DFT results

Sn3Pb5O8 (I4mm) | HSE06 | computed minimum direct energy gap 1.477 eV | direction-averaged hole mass m<sub>h</sub> (harmonic mean) 1.473 m_e | median energy of optical excitations 5.440 eV
Hg<sub>3</sub>Zn<sub>2</sub>Se<sub>5</sub> (Cm), +2% [100] uniaxial strain | HSE06 | computed minimum direct energy gap 0.574 eV
Cd<sub>2</sub>Hg<sub>2</sub>ZnSe<sub>5</sub> (I-4m2), +2% [001] uniaxial strain | B1WC | computed minimum direct energy gap 0.616 eV
PbGe<sub>4</sub>SiN<sub>8</sub> (I-4) | PBEsol | computed minimum direct energy gap 1.220 eV
MgCdSTe (R3m) | r²SCAN | computed minimum direct energy gap 0.819 eV
Ta2SnO6 (C2/c), -1.5% biaxial strain in the (010) plane | r²SCAN | computed minimum direct energy gap 2.388 eV
Ag2PdO2 (Immm), +2% biaxial strain in the (010) plane | r²SCAN | computed minimum direct energy gap 1.144 eV
CaC<sub>4</sub>O<sub>4</sub> (I4<sub>1</sub>/amd), under uniaxial strain of +1.6% in the [100] direction, other dimensions fixed | HSE06 | computed minimum direct energy gap 5.589 eV | ΔE vs. the undeformed cell 0.842 meV per atom | uniaxial stress σ (positive in tension) 1.561 GPa
benzene I (C<sub>6</sub>H<sub>6</sub>) | MN12-SX | computed minimum direct energy gap 5.458 eV; vs expt.: band gap = 8.0 eV (upper end of the quoted range of measured gaps)
HgSiS (P3m1) | HSE06 | computed minimum direct energy gap 1.445 eV
Ca2GeO4 (Ama2) | HSE06 | computed minimum direct energy gap 5.231 eV
Ba4Al6O12Se (I-43m) | DD-r2SCANH | computed minimum direct energy gap 5.261 eV
Hf<sub>2</sub>S<sub>3</sub>Se, two-dimensional structure | GW (G0W0 from PBEsol) | computed minimum direct energy gap 2.270 eV
HfSeCl<sub>2</sub> (R3m) | RS-DDH | computed minimum direct energy gap 2.533 eV
SnO<sub>2</sub> (P4<sub>2</sub>/mnm), lattice parameters set to TiO<sub>2</sub> values | GW (G0W0 from PBEsol) | computed minimum direct energy gap 5.026 eV; vs expt.: SnO2 (P42/mnm): band gap = 3.5 eV (n-type electrode)
CsGeSb (P63mc) | r2SCAN0 | computed minimum direct energy gap 1.223 eV